Calculated properties

Crystal & Symmetry & System & Method & Result & expt. \\
\hline
carbon dioxide phase I & - & - & r²SCAN+rVV10 & mean atomic volume 13.4 Å³ per atom & volume = 14.82 Å³/atom (150 K, diffraction) \\
ReRu3Si4 & Im-3m & - & r²SCAN & r2SCAN resistivity of a square wire of width 8 nm at 300 K 22.3 μΩ·cm & - \\
Na$_{2}$AgCu$_{3}$O$_{6}$ & P$\bar{1}$, triclinic & - & r²SCAN+U & maximum local moment m$_{max}$ 0.56 μ_B; μ_0M_s 0.00 T; absolute value of the spin polarization at E$_{F}$ 95 %; energy of the lowest non-ferromagnetic order relative to the ferromagnetic state -32 meV per magnetic atom & - \\
HgZnSi$_{2}$As$_{4}$ & I$\bar{4}$, tetragonal & - & HSEsol & E$_{f}$ -0.17 eV per atom & - \\
LiTl$_{2}$FeF$_{6}$ & Fm$\bar{3}$m, cubic & (331) surface plane & r²SCAN & surface energy 0.33 J m⁻² & - \\
SrY5P2S4 & P-3m1 & - & PBEsol & magnetic moment 0.00 μ_B/atom & - \\
MgAl2B2 & P-3m1 & spin-orbit: if heavy & r²SCAN & ω$_{log}$ 28.9 meV; defect-free London length λ$_{L}$ calculated with r2SCAN, including the spin-orbit correction if any 39 nm; intrinsic coherence length ξ$_{0}$ (r²SCAN, SOC-corrected where applicable) 188 nm; relative width of the superconducting gap distribution on the Fermi surface in r2SCAN, with any spin-orbit coupling correction 38 %; r2SCAN λ⟨ω²⟩ with spin-orbit correction where applied 802 meV² & - \\
Na$_{3}$SnBi$_{2}$ & Fmm2, orthorhombic & - & r²SCAN+rVV10, from the optical spectrum & plasma frequency of the Drude term 3.47 eV & - \\
Nb2Ni & Fd-3m & - & a learned potential, on a structure that the potential relaxed and DFT didn't & volume after relaxation with a machine-learning interatomic potential instead of DFT 15.62 Å³ per atom; MLFF formation energy E$_{form}$ of the MLFF-optimised structure without DFT re-optimisation -0.005 eV per atom; machine-learned force field energy above the hull of competing phases (MLFF-optimised geometry, not optimised by DFT) 146 meV/atom & - \\
Nb$_{5}$Ni$_{2}$B$_{5}$ & Cmcm, orthorhombic & (130) surface plane, NSP calculation & r²SCAN & surface energy 3.06 J m⁻² & - \\
FeAl & P4/mmm & (110) surface & r²SCAN & surface energy 1.80 J m⁻² & - \\
Nb$_{3}$VO$_{8}$ & P$\bar{4}$m2, tetragonal & - & r²SCAN & elastic shear modulus 64 GPa; Young's modulus 166 GPa & - \\